{"formula": "tetragonal BaRh2As2", "sg": "No. 139", "case": "cell parameters taken from BaRh2P2", "xc": "HISS", "remark": "without LO-TO splitting", "highest-frequency Γ mode without LO–TO splitting [cm⁻¹]": 303}
{"formula": "orthorhombic LaLuSe3", "sg": "No. 62", "xc": "HSEsol", "remark": "without LO-TO splitting", "highest-frequency Γ mode without LO–TO splitting [cm⁻¹]": 212}
{"formula": "cubic Zn6HfO8", "sg": "No. 225", "xc": "HISS", "remark": "without LO-TO splitting", "highest-frequency Γ mode without LO–TO splitting [cm⁻¹]": 694}
{"formula": "tetragonal MgCo2P2", "sg": "No. 139", "xc": "r2SCAN meta-GGA", "remark": "without LO-TO splitting", "highest-frequency Γ mode without LO–TO splitting [cm⁻¹]": 524}
{"formula": "rhombohedral TiWC2", "sg": "No. 160", "xc": "HSE03", "remark": "without LO-TO splitting", "highest-frequency Γ mode without LO–TO splitting [cm⁻¹]": 776}
{"formula": "BiGaWO6", "sg": "P312", "xc": "PET-OMat-S (machine-learned potential)", "remark": "without LO-TO splitting", "highest-frequency Γ mode without LO–TO splitting [cm⁻¹]": 752}
{"formula": "monoclinic In2S3", "sg": "No. 12", "case": "biaxially strained by +3% in the (001) plane", "xc": "r2SCAN meta-GGA", "remark": "without LO-TO splitting", "highest-frequency Γ mode without LO–TO splitting [cm⁻¹]": 303, "lab value": "unstrained In2S3 (beta, I41/amd): highest zone-centre phonon 368 cm⁻¹ (300 K, Raman)"}
{"formula": "triclinic Ag4TeS7", "sg": "No. 1", "case": "+3.6% equibiaxial strain in (001), other strain components zero", "xc": "DFT (PBEsol)", "remark": "without LO-TO splitting", "highest-frequency Γ mode without LO–TO splitting [cm⁻¹]": 412}
{"formula": "tetragonal KAlO3", "sg": "No. 99", "xc": "HSE06 hybrid DFT", "remark": "without LO-TO splitting", "highest-frequency Γ mode without LO–TO splitting [cm⁻¹]": 718}
{"formula": "hexagonal AlAgZn", "sg": "No. 187", "case": "cell parameters taken from MgAgZn", "xc": "HSE06 hybrid DFT", "remark": "without LO-TO splitting", "highest-frequency Γ mode without LO–TO splitting [cm⁻¹]": 170}
{"formula": "tetragonal Mg3BN3", "sg": "No. 123", "xc": "DFT (PBEsol)", "remark": "without LO-TO splitting", "highest-frequency Γ mode without LO–TO splitting [cm⁻¹]": 1744}
{"formula": "GeSi3", "sg": "P-6m2", "xc": "DFT (PBEsol)", "remark": "without LO-TO splitting", "highest-frequency Γ mode without LO–TO splitting [cm⁻¹]": 491, "lab value": "Si0.75Ge0.25 (diamond-type random alloy, Fd-3m): highest zone-centre phonon 502 cm⁻¹ (film, 300 K, Raman scattering)"}